First-principles data

IrCoRhAl4 (Amm2), -2% biaxial strain in the (001) plane / optB86b-vdW / density of states N(E) averaged over approximately EF ± 0.2 eV: 0.397 states/eV per atom
hexagonal MgZnSSe (P63mc, No. 186) / MGGAC / median ħω of optical transitions: 7.399 eV
UAu2 (Cmmm) / PBEsol+SOC / density of states N(E) averaged over approximately EF ± 0.4 eV: 1.534 states/eV per atom / largest single-site spin moment (m_max): 2.206 μ_B / max. abs. orbital moment on a single atom: 1.450 μ_B; vs experiment: UAu2 (P6/mmm): ordered moment = 1 μB (for U, 2 K, magnetometry and neutron diffraction)
4H-germanium, under uniaxial strain of +1% in the [0001] direction / LDA / V/N: 22.8 Å³ per atom; vs experiment: unstrained Ge (Fd-3m): volume = 22.63 Å³/atom (diffraction)
rhombohedral MgLa2CoO6 (R-3, No. 148), under uniaxial strain of +0.8% in the [0001] direction / PBEsol / calculated Eg: 0.00 eV
AsN9 (R-3) / rev-vdW-DF2 / directional harmonic mean hole mass ⟨1/mh*⟩⁻¹: 2.642 m_e
rhombohedral HfAlS2 (R-3m, No. 166) / MS1 (remark: doubtful) / Fermi velocity averaged over the Fermi surface: 5.677 10⁵ m/s
cubic MnRhCoGe (F-43m, No. 216), under uniaxial strain of +1% in the [111] direction / HSE06 / magnetization M: 1.29 μB per atom; vs experiment: MnRhCoGe (LiMgPdSn-type (Y-type) cubic Heusler, F-43m): saturation moment per atom = 1.225 μB (5 K, vibrating sample magnetometry up to 50 kOe)